Calculated properties

Task: estimate the GFN1-xTB (tight binding) result for h-BN.
Answer: C<sub>44</sub> 0.77 GPa
In the lab, BN (P63/mmc) shows a C44 of 6.2 GPa (hexagonal, Raman spectroscopy).

Task: estimate the DFT (PBEsol) result for orthorhombic SnSi<sub>2</sub>O<sub>6</sub> (C222, no. 21).
Answer: cell volume per atom 16.3 Å^3/atom

Q: What does MACE-MPA-0 (machine-learned potential) give for lautite (CuAsS)?
A: The ΔE<sub>f</sub> is -0.18 eV per atom.
As measured, it has a formation enthalpy of -64.3 kJ/mol (at 298 K, by electromotive force measurements).

Q: What does DFT (PBE) give for tetragonal CdHgSnTe<sub>4</sub> (I-4, no. 82)?
A: The hole effective mass (harmonic mean over directions) is 0.121 m0.

Q: What does PET-OMat-S (machine-learned potential) give for ScNbO4 (Cmmm) (+1.5% uniaxial strain along [010])?
A: The E(ε) − E(0) is 1.973 meV/atom and the σ<sub>uniaxial</sub> (tensile > 0) is 3.353 GPa.

Q: What does DFT (PBEsol) give for monoclinic Al<sub>4</sub>SbPAs<sub>2</sub> (Pm, no. 6) ((001)-plane biaxial strain: -1%)?
A: The softest optical mode frequency at q = 0 (negative if unstable) is 50.03 1/cm.

Q: What does r2SCAN meta-GGA give for trigonal Nb<sub>6</sub>CN<sub>2</sub> (P-3m1, no. 164) ((0001)-plane biaxial strain: -1%)?
A: The calculated band gap E<sub>g</sub> is 0.00 eV.

Q: What does DFT (PBE) give for CoNi3Si4 (Pm)?
A: The ΔE<sub>f</sub> is -0.52 eV per atom.

Task: estimate the DFT (PBEsol) result for orthorhombic NbTiV<sub>2</sub>Si<sub>4</sub> (Pmmm, no. 47) ((010)-plane biaxial strain: +1%).
Answer: cell volume per atom 13.8 Å^3/atom

Q: What does GFN1-xTB (tight binding) give for monoclinic GaB<sub>4</sub>P<sub>5</sub> (Cm, no. 8) ((001)-plane biaxial strain: +1.2%)?
A: The hole effective mass (harmonic mean over directions) is 0.227 m0, the E(ε) − E(0) is 3.337 meV/atom and the average in-plane stress (tensile positive) is 3.139 GPa.

Q: What does HSE06 hybrid DFT give for monoclinic In<sub>4</sub>PO<sub>4</sub>I (C2/m, no. 12) (fixed Bi<sub>4</sub>PO<sub>4</sub>I cell)?
A: The calculated band gap E<sub>g</sub> is 0.00 eV.

Q: What does rev-vdW-DF2 give for monoclinic WMo<sub>3</sub>O<sub>12</sub> (Pm, no. 6) (uniaxially strained by +2.4% along [100])?
A: The first-shell W bond distance (max.) is 2.177 Å and the average transverse strain is -0.743 %.